Simulation summary

α-NbO₂
functional: r2SCANh
computed direct gap Eg^dir: 1.48 eV

In₂O₁₆Rb₂Te₆ [P1̄]
functional: PBE
cell volume per atom: 19 Å^3/atom
experiment: volume = 17.27 Å³/atom (298 K, diffraction)

CrCuO₂ [R3̄m]
functional: B3LYP
remark: the highest of several in any direction
Γ-point LO phonon wavenumber: 750 cm-1

B2 RuAl [Pm-3m]
functional: RPBE
a: 3.021 Å
experiment: a = 2.992 Å (diffraction)

FeAl [Pm-3m]
functional: RPBE
formation energy from the elements: -0.3 eV per atom
experiment: formation enthalpy = -50 kJ/mol, or -0.26 eV/atom (B2)

grossular (Al₂Ca₃O₁₂Si₃)
functional: r2SCAN+rVV10
atomisation energy per atom: 6.51 eV per atom

tetragonal BaO₃Ti
functional: LDA
a: 3.926 Å
lattice constant c: 3.975 Å
experiment: a = 3.99, c = 4.03 Å (tetragonal perovskite)

spinel CdCr2S4 [Fd-3m]
functional: PBE+U
net spin moment: 0.9 μB/atom
experiment: saturation moment per atom = 0.8571 μB

chalcopyrite GeP₂Zn [I4̄2d]
functional: PBEsol
remark: the highest polar mode's
zone-center TO phonon frequency: 386 cm-1

zircon-type O₄PTb
functional: LDA
shear modulus (isotropic average): 66.7 GPa
isotropic Young's modulus: 177 GPa
isotropic Poisson ratio ν: 0.324
single-crystal elastic constant C11: 317 GPa
single-crystal elastic constant C12: 38.6 GPa
single-crystal elastic constant C13: 109 GPa

α-C₂Gd
functional: rVV10
a: 3.759 Å
lattice constant c: 6.303 Å
experiment: a = 3.718, c = 6.275 Å (α, tetragonal CaC2 type)

δ-S₃Y₂ [P2₁/m]
functional: r2SCAN0
formation energy from the elements: -2.5 eV per atom
experiment: formation enthalpy = -1180 kJ/mol (298 K)

Pb5Ge3O11 [P3]
functional: r²SCAN
computed direct gap Eg^dir: 2.90 eV
experiment: band gap = 3.2 eV (single crystal, approximate)

alpha-AsMn
functional: LDA
spin contribution to the Mn magnetic moment: 1.73 μ_B
spin contribution to the As magnetic moment: 0.00 μ_B
experiment: ordered moment = 3.5 μB (NiAs type, powder, for Mn, 130 K, magnetic form factor extrapolated to zero scattering vector, neutron diffraction), ordered moment = 0.23 μB (NiAs type, for As, induced, antiparallel to Mn moment, neutron diffraction)

Bi2ZnB2O7 [Pba2]
functional: PBEsol
shear modulus (isotropic average): 47.2 GPa
isotropic Young's modulus: 123 GPa
isotropic Poisson ratio ν: 0.300
single-crystal elastic constant C11: 170 GPa
single-crystal elastic constant C12: 66.8 GPa
single-crystal elastic constant C13: 68.7 GPa

KSb [P2₁/c]
functional: rev-vdW-DF2
formation energy from the elements: -0.5 eV per atom
experiment: formation enthalpy = -82.42 kJ/mol (298.15 K, National Bureau of Standards selected value)